| Compound | Symmetry | System | Method | Remark | Result | observed |
|---|---|---|---|---|---|---|
| Mn₂SeTe | #187 | - | AM05 | doubtful | DOS within ~0.2 eV of E_F 0.232 states/eV per atom | - |
| HfMoSeTe₃ | #156 | with the lattice vectors of TiMoSeTe₃ | PBEsol | - | DOS within ~0.2 eV of E_F 0.362 states/eV per atom | - |
| Hf₃NbN₄ | #221 | with the lattice vectors of Ti₃NbN₄ | PBE | - | DOS within ~0.2 eV of E_F 0.331 states/eV per atom; Hill-averaged shear modulus G_H 215.4 GPa; Young's modulus (Voigt–Reuss–Hill average) 564.3 GPa; c11 1135 GPa; c12 174.0 GPa; c44 117.5 GPa | - |
| Ti2W5 | Fmmm | -1% uniaxial strain along [100] | RPBE | - | DOS within ~0.2 eV of E_F 0.826 states/eV per atom | - |
| NbSiCSn | #160 | at a pressure of 3 GPa | r2SCAN | - | DOS within ~0.2 eV of E_F 0.676 states/eV per atom | - |
| CuMnTe2 | R-3m | - | PBEsol | - | DOS within ~0.2 eV of E_F 0.323 states/eV per atom; average v_F 7.394 10⁵ m/s; electron spin polarization in an energy window around E_F 62.28 %; maximum site-projected spin moment 4.454 μ_B | - |
| NbNBr | Pmn21 | +1% uniaxial strain along [100] | LDA | - | DOS within ~0.2 eV of E_F 0.463 states/eV per atom | - |
| Ti2CN | Pmm2 | +1.2% biaxial strain in the (100) plane | r2SCAN | - | DOS within ~0.2 eV of E_F 0.639 states/eV per atom; average v_F 2.434 10⁵ m/s; E_strain 4.855 meV/atom; avg. in-plane stress (+ = tension) 6.341 GPa | - |
| Ni2VSi | Pmm2 | - | r2SCAN | - | DOS within ~0.2 eV of E_F 0.691 states/eV per atom; average v_F 2.841 10⁵ m/s | - |
| KNaSn₇ | #156 | with the lattice vectors of KNaPb₇ | PBE | - | DOS within ~0.2 eV of E_F 0.559 states/eV per atom | - |
| hexagonal WC | P-6m2 | - | PBE | - | DOS within ~0.2 eV of E_F 0.145 states/eV per atom; direction-averaged Drude plasma frequency 3.122 eV; free-carrier plasma energy in the ab plane 3.145 eV; c-axis unscreened plasma energy 3.075 eV; direction-averaged resistivity scaling figure of merit (ρ_0λ) 26.85 10⁻¹⁶ Ω m²; basal-plane resistivity scaling figure of merit (ρ_0λ) 25.52 10⁻¹⁶ Ω m² | - |
| face-centered cubic Ni | - | - | r2SCAN | - | DOS within ~0.2 eV of E_F 1.221 states/eV per atom; average v_F 3.572 10⁵ m/s; electron spin polarization in an energy window around E_F -76.84 %; maximum site-projected spin moment 0.821 μ_B | ordered moment = 0.6 μB (for Ni, reduced to saturation at 0 K) |
| Hf₂TiC₃ | #139 | - | PBEsol | - | DOS within ~0.2 eV of E_F 0.139 states/eV per atom | - |
| Ti₃Ru₂Al₃ | #25 | uniaxial ε_[100] = +1.6%, ε_⊥ = 0 | r2SCAN | - | DOS within ~0.2 eV of E_F 0.597 states/eV per atom; electron spin polarization in an energy window around E_F 1.46 %; maximum site-projected spin moment 0.856 μ_B | - |
| MnFe₂ | #65 | biaxially strained by +0.5% in the (001) plane | LDA | - | DOS within ~0.2 eV of E_F 1.341 states/eV per atom; electron spin polarization in an energy window around E_F 46.18 %; maximum site-projected spin moment 2.178 μ_B | - |
| Cr₃Te | #225 | - | PBE | doubtful | DOS within ~0.2 eV of E_F 0.935 states/eV per atom; average v_F 2.362 10⁵ m/s; maximum site-projected spin moment 2.670 μ_B | - |
| TaWCo₆ | #123 | biaxially strained by -2.4% in the (001) plane | PBE | - | DOS within ~0.2 eV of E_F 0.912 states/eV per atom | - |
| CoNi₂Pt | #10 | with the lattice vectors of CoNi₂Cu | optB88-vdW | - | DOS within ~0.2 eV of E_F 1.256 states/eV per atom; average v_F 2.833 10⁵ m/s; electron spin polarization in an energy window around E_F -59.75 %; maximum site-projected spin moment 1.470 μ_B | - |
| Zr₄CN₃ | #221 | - | PBEsol | - | DOS within ~0.2 eV of E_F 0.290 states/eV per atom | - |
| AgCuMn₂As₂ | #25 | - | PBEsol | - | DOS within ~0.2 eV of E_F 0.306 states/eV per atom; maximum site-projected spin moment 3.300 μ_B | - |
| Ge3Sn | P-6m2 | - | PBEsol | - | DOS within ~0.2 eV of E_F 0.452 states/eV per atom | - |
| TiCoNiSi6 | P3m1 | - | r2SCAN | doubtful: the average over energy may be far from the value at the Fermi level itself, and can even change the other way | DOS within ~0.2 eV of E_F 0.225 states/eV per atom | - |
| Ni₃AgCu₂Sn₂ | #25 | (001)-plane biaxial strain: +3.6%, cell clamped out of plane | PBE | - | DOS within ~0.2 eV of E_F 0.659 states/eV per atom; E_strain 29.14 meV/atom; avg. in-plane stress (+ = tension) 8.122 GPa | - |
| HfTi3 | P-6m2 | on the lattice of HfZr3 | LDA | - | DOS within ~0.2 eV of E_F 1.286 states/eV per atom; average v_F 2.218 10⁵ m/s | - |
| NbTe2 | - | sheet | PBEsol | doubtful | DOS within ~0.2 eV of E_F 0.735 states/eV per atom | - |
| B11 ZrAg | #129 | - | LDA | - | DOS within ~0.2 eV of E_F 0.576 states/eV per atom; average v_F 4.858 10⁵ m/s | - |
| Ti₂SeS | #44 | - | LAK | - | DOS within ~0.2 eV of E_F 0.161 states/eV per atom; average v_F 2.495 10⁵ m/s | - |
| CdNdPd | #189 | - | PBEsol | doubtful | DOS within ~0.2 eV of E_F 1.959 states/eV per atom; electron spin polarization in an energy window around E_F 68.25 % | - |
| SnSSe | #186 | with the lattice vectors of MoSSe | LDA | doubtful | DOS within ~0.2 eV of E_F 0.548 states/eV per atom | - |
| HfTaCSi | #160 | with the lattice vectors of HfMoCSi | PBE | - | DOS within ~0.2 eV of E_F 0.691 states/eV per atom; average v_F 3.601 10⁵ m/s | - |
| Cd₂SeTe | #166 | ε_[0001] = +2.4%, uniaxial | WC | - | DOS within ~0.2 eV of E_F 0.302 states/eV per atom; average v_F 5.117 10⁵ m/s | - |
| MnPd | C2/m | - | PBE | not the ground state | DOS within ~0.2 eV of E_F 0.439 states/eV per atom; average v_F 5.190 10⁵ m/s; electron spin polarization in an energy window around E_F -28.28 %; maximum site-projected spin moment 3.852 μ_B | MnPd (P4/mmm): ordered moment = 4.4 μB (for Mn, neutron diffraction) |